First-principles data

Within SevenNet-0 (machine-learned potential), Cu$_{3}$In$_{2}$Sb in Amm2 (remark: without LO-TO splitting) is found to have a highest optical phonon frequency at Γ of 173 cm⁻¹.

Measurements on PtTe2 (layered 1T, P-3m1) find a band gap of 0.5 eV (monolayer, scanning tunneling spectroscopy). Within HSE06+D3(BJ), PtTe$_{2}$ in Pa$\bar{3}$ is found to have a theoretical E$_{gap}$ of 0.00 eV.